| formula | symmetry | functional | volume [Å³/atom] | experimental value |
|---|---|---|---|---|
| cubic Lu3TlN | No. 221 | r2SCAN meta-GGA | 20 | - |
| cubic TaRuH3 | No. 221 | r2SCAN meta-GGA | 8 | - |
| VRu3B8 | Pmm2 | r2SCAN meta-GGA | 9 | - |
| orthorhombic Cs3NiGe4 | No. 59 | r2SCAN+rVV10 | 34 | - |
| cubic BaZn2 | No. 227 | r2SCAN+rVV10 | 24 | - |
| tetragonal CaSiP2 | No. 122 | r2SCAN meta-GGA | 22 | - |
| trigonal CdZrN2 | No. 156 | r2SCAN+D4 | 14 | - |
| PbMg2SnO6 | R3 | HSE06 hybrid DFT | 12 | - |
| orthorhombic ZrMnGe | No. 62 | r2SCAN meta-GGA | 17 | - |
| Sc(SCN)Cl2 | Pmc21 | r2SCAN+rVV10 | 21 | - |
| scheelite-type lutetium orthoarsenate | - | PBE0 | 11 | LuAsO4 (I41/amd): volume = 12.53 Å³/atom (diffraction) |
| cubic ZrPdBi | No. 216 | r2SCAN+rVV10 | 23 | - |
| cubic GaTeBr3Cl4 | No. 198 | r2SCAN+D4 | 34 | - |
| ZrNbTlC | P-3m1 | r2SCAN meta-GGA | 17 | - |
| orthorhombic LaIO4 | No. 20 | r2SCAN+rVV10 | 16 | - |
| trigonal Tb6MgO6Cl8 | No. 164 | r2SCAN meta-GGA | 21 | - |